Calculated properties

Within r²SCAN, monoclinic NaSb2 (#12) is found to have a mass density of 4.428 g/cm^3, a mean NN distance of 2.966 Å, a lattice parameter a of 11.76 Å, a cell length b of 4.089 Å, a lattice constant c of 8.339 Å and an interaxial angle β in the conventional cell of 94.24 degrees.
Within GGA-PBEsol, tetragonal In2NAs (#115) is found to have a B_0 of 84 GPa.
Within GGA-PBE, tetragonal PbAl2TiO6 (#121) (remark: doubtful) is found to have a hole effective mass (harmonic mean over directions) of 0.789 m_0.
rhombohedral SnSiGe2 (#160) was studied in GGA-PBEsol, where its lattice parameter a equals 4.121 Å, its lattice constant c equals 20.26 Å, its mass density equals 4.882 g/cm^3 and its mean NN distance equals 2.464 Å.
Within AM05, MnFe3Pt2Pd2 (Pmmm) is found to have a calculated bandgap of 0.00 eV.
monoclinic WMo2N3 (#12) (+6.75% shear strain between [001] and [010]) was studied in LAK, where its DOS near E_F (about ±0.4 eV) equals 0.443 states/eV per atom, its strain energy equals 30.62 meV/atom and its shearing stress equals 14.28 GPa.
orthorhombic CoMnAs2 (#31) (at 12 GPa) was studied in LAK, where its DOS near E_F (about ±0.2 eV) equals 0.660 states/eV per atom, its spin polarisation of the electronic states near the Fermi level equals -35.85 % and its maximum local spin moment equals 2.891 Bohr magnetons.
Within vdW-DF-C09, hexagonal HfZrNi6 (#187) (remark: doubtful: it includes the strain energy of another functional's geometry) is found to have a formation energy per atom of -0.53 eV/atom.
stishovite (SiO2) (#136) was studied in GGA-PBEsol, where its cell volume per atom equals 7.9 A^3/atom. Measurements on it find a volume of 7.77 Å³/atom (300 K, diffraction).
Within GGA-PBEsol, tetragonal MnCo7 (#123) (+4.5% uniaxial strain along [100], other dimensions held) is found to have a magnetization M of 1.64 Bohr magnetons per atom.
trigonal SnGeSi2O8 (#156) was studied in rigid-ion Morse (force field), where its lowest zone-centre optic mode frequency (negative when imaginary) equals -190.6 cm⁻¹.
trigonal In5BN6 (#157) was studied in PET-OMat-S+D3(BJ) (machine-learned potential), where its B_0 equals 146 GPa.
monoclinic AlB6N4Sb3 (#8) was studied in GGA-PBEsol, where its calculated bandgap equals 0.00 eV.
Within r²SCAN, TiHfCN (R3m) (+3.6% uniaxial strain along [1-100]) is found to have a cell volume per atom of 11.2 A^3/atom.
tetragonal BaNiS2 (#129) (+2% uniaxial strain along [001], other dimensions held) was studied in GGA-PBE, where its calculated bandgap equals 0.00 eV.
hexagonal SnSe2 (#180) was studied in MACE-MPA-0 (machine-learned potential) (remark: doubtful: it relaxed to a cell whose proportions differ from the given one's by over 8%), where its cell volume per atom equals 43.8 A^3/atom. In experiments on SnSe2 (P-3m1), the volume is 25.74 Å³/atom (diffraction).
Within PET-OMAD-S (machine-learned potential), Sn3Sb2Te6 (C2/m) (remark: without LO-TO splitting) is found to have a maximum zone-center phonon frequency (no LO-TO splitting) of 123 cm⁻¹.
orthorhombic GaAl4P5 (#44) (+1% uniaxial strain along [010]) was studied in r²SCAN, where its CBM effective mass equals 0.34 m_0.
orthorhombic Pb2SnTiO6 (#44) was studied in LDA+U (remark: without LO-TO splitting), where its maximum zone-center phonon frequency (no LO-TO splitting) equals 801 cm⁻¹.
Within r2SCAN+rVV10, rhombohedral TaNb2V2N5 (#160) is found to have a DOS near E_F (about ±0.2 eV) of 0.625 states/eV per atom.
cubic FePb2TaO6 (#225) (-2% uniaxial strain along [001]) was studied in PET-OMat-S (machine-learned potential) (remark: not the ground state), where its cell volume per atom equals 12.6 A^3/atom.
L12 Pt3Ag (Pm-3m) was studied in GGA-PBEsol, where its formation energy per atom equals 0.03 eV/atom.
rhombohedral WSSe (#160) was studied in optB88-vdW, where its cell volume per atom equals 19.9 A^3/atom.
Within GGA-PBEsol, zinc blende CdTe (#216) is found to have a lattice parameter a of 6.470 Å, a mass density of 5.886 g/cm^3 and a mean NN distance of 2.802 Å. In experiments on it, a = 6.481 Å (zincblende, 298 K) and the density is 5.86 g/cm³ (cubic).